Computed values

yttrium indium gallium nitride (YIn₂Ga₂N₅) (space group Imm2); r2SCAN+D3(BJ)-ATM+SOC; calculated band gap 0.8 eV
palladium nickel telluride (PdNiTe₄) (space group P2/m), +4.5% shear, axes [001] and [010]; HSE06+D3(BJ); calculated band gap 0.0 eV
Ti2PtPdSi2 (space group Pmn21); LAK (remark: doubtful: it includes the strain energy of another functional's geometry); formation energy -0.9 eV per atom
cadmium vanadium gallium carbide (CdV₄GaC₂) (space group P6̄m2); LDA; formation energy -0.5 eV per atom
Ca2Li3 (space group P-3m1); r²SCAN; volume 31 Å³ per atom
K₃BrI₂ (space group P3̄m1); N12; formation energy -1.5 eV per atom
BaMgAu₂Sn intermetallic (space group I4̄m2); HSE06; lowest optical phonon at the zone centre (negative if imaginary) 55.08 cm⁻¹
Si4GeSn3 (space group R3m), +2% biaxial strain in the (0001) plane; HSE06; volume 26 Å³ per atom
H₂InIBr₄ (space group P1); LDA (remark: doubtful: it includes the strain energy of another functional's geometry); energy of mixing from H2InI5 and H2InBr5 in the P1 structure 14.74 meV/atom
barium zirconium tin oxide (Ba₃ZrSn₂O₉) (space group P3̄m1); PET-MAD-S 1.6 (machine-learned potential); shear modulus (Hill average) 102.5 GPa; Young's modulus (Hill average) 251.9 GPa; elastic constant C11 289.0 GPa; elastic constant C12 85.47 GPa; elastic constant C13 89.87 GPa; elastic constant C33 284.1 GPa
iridium palladium germanide (Ir₂PdGe₃) (space group P4/mmm); PET-OMat-S (machine-learned potential); lowest optical phonon at the zone centre (negative if imaginary) 33.81 cm⁻¹
tetragonal potassium azide, uniaxial strain ∥ [100]: -3%; r²SCAN; volume 16 Å³ per atom; vs measured: unstrained KN3 (I4/mcm): volume 16.62 Å³/atom (diffraction)
MgHg4STe4 (space group Imm2); MS2 (remark: doubtful: it includes the strain energy of another functional's geometry); formation energy -0.3 eV per atom
hafnium titanium aluminum carbide (HfTi₂AlC₄) (space group Pmmm), in the HfZr₂AlC₄ lattice; r²SCAN; density of states within about 0.2 eV of the Fermi level 0.367 states/eV per atom
sodium lead iridium hydride (NaPbIrH₆) (space group P3m1); r²SCAN (remark: without LO-TO splitting); highest zone-center phonon 2066 cm⁻¹
Ca₂Zn₄B₄ON (space group Cmmm), in the Ca₂Co₄B₄ON lattice; HSE06; density of states within about 0.4 eV of the Fermi level 0.181 states/eV per atom